DFT results

PBEsol+D3 predicts that BiSbSTe2 in Cm (+1% uniaxial strain along [010]) has a calculated band gap of 0.33 eV.
HSE06 hybrid DFT predicts that intermetallic MgWPt₂ in P4/mmm has a calculated band gap of 0.00 eV.
M11 gives half-Heusler LiZnAs in F4̄3m (uniaxially strained by +1% along [110]) a calculated band gap of 5.59 eV. Measurements on unstrained LiZnAs (F-43m) find a band gap of 1.51 eV (300 K, optical absorption edge).
HISS gives ordered BaZnGe₀.₅Sn₀.₅ in P6̄m2 a calculated band gap of 0.00 eV.
DD-RSH-CAM gives Rb₂KCl₃ (rubidium potassium chloride) in P3̄m1 a calculated band gap of 8.71 eV.
GW (G0W0 from HSE06) gives KLaSe₂ (potassium lanthanum selenide) in P3̄m1 a calculated band gap of 3.72 eV.
DSH gives Na₂MoF₅ (sodium molybdenum fluoride) in P4/mmm (remark: not the ground state) a calculated band gap of 6.50 eV.
HISS gives Pb₃SnTe₄ (lead tin telluride) in C2/m a calculated band gap of 0.95 eV.
LC-ωPBE+SOC predicts that Ba2In2O5 in P4/mmm has a calculated band gap of 6.47 eV. Measurements on Ba2In2O5 (Ima2) find an optical gap of 2.94 eV (at an unstated temperature, by diffuse reflectance spectroscopy, on a polycrystal).
DFT-LDA predicts that kesterite-type Cu₂ZnGeS₄ (under biaxial strain of +3% in the (110) plane) has a calculated band gap of 0.49 eV. As measured, unstrained Cu2ZnGeS4 (I-4) has a band gap of 2.25 eV (single crystal, spectroscopic ellipsometry at room temperature).
HSE06 hybrid DFT predicts that Rb2AgZrOF5 in I4mm has a calculated band gap of 4.47 eV.
HSE06 hybrid DFT gives Sn2O3 in P21/c a calculated band gap of 2.05 eV.
CAM-B3LYP predicts that ordered In₀.₂Al₀.₈As₀.₄Sb₀.₆ in Cm (ε = +2% along [010], all other strain components zero) has a calculated band gap of 4.26 eV.
HISS predicts that V4GePN2 in P-6m2 has a calculated band gap of 0.00 eV.
optPBE-vdW gives intermetallic HfAu₄Zn in P1̄ a calculated band gap of 0.00 eV.
r2SCAN meta-GGA predicts that AcBr₂I in Cmcm (uniaxially strained by +3% along [010]) has a calculated band gap of 3.27 eV.
SCAN predicts that ordered Mg₀.₄Cd₀.₆S₀.₈Se₀.₂ in Imm2 (with the lattice vectors of Mg₂Zn₃S₄Se) has a calculated band gap of 2.55 eV.
HSE06 hybrid DFT predicts that RbNbTe₃ (rubidium niobium telluride) in Cmc2₁ has a calculated band gap of 0.00 eV.
HSE06 hybrid DFT predicts that ZrTi3S8 in R-3m has a calculated band gap of 0.42 eV.
HSE06 hybrid DFT predicts that KSeBiS in Cm (remark: doubtful: this method may have relaxed the cell to another structure than the given one) has a calculated band gap of 2.04 eV.
r2SCAN+rVV10 predicts that intermetallic Mn₂CoIn in F4̄3m (remark: not the ground state) has a calculated band gap of 0.00 eV.
r2SCAN+rVV10 predicts that SnFBr in C2/m (at 4 GPa) has a calculated band gap of 1.99 eV.
DFT-LDA predicts that KLaTi₂O₆ (potassium lanthanum titanium oxide) in C2/m has a calculated band gap of 3.40 eV.
vdW-DF-cx predicts that AlB₄N₃P₂ in R3m ((0001) plane strained biaxially by -3%, remaining dimensions unchanged) has a calculated band gap of 0.00 eV.
HSE06 hybrid DFT predicts that intermetallic Ti₂NbMg in P4/mmm (with the lattice vectors of Ti₂NbIn) has a calculated band gap of 0.00 eV.
LAK predicts that Sc₂S₂Te in Immm has a calculated band gap of 1.30 eV.
DD-r2SCANH gives NaSr2TlCl6 in R3 a calculated band gap of 7.08 eV.
PBEsol+DMFT gives Ti₆Al₂O (titanium aluminum oxide) in Fm3̄m a calculated band gap of 0.00 eV.
DD-RSH-CAM gives ordered In₀.₅Ga₀.₅SeI in P1 a calculated band gap of 2.51 eV.
HSE06 hybrid DFT gives intermetallic Zr₂Nb₂Zn in I4/mmm a calculated band gap of 0.00 eV.
HSE06+D3(BJ) gives Bi2Sb2SeTe5 in C2/m a calculated band gap of 0.46 eV.
HSE06+D3(BJ) gives Mo3S4SeTe in Cm (at 6 GPa) a calculated band gap of 0.99 eV.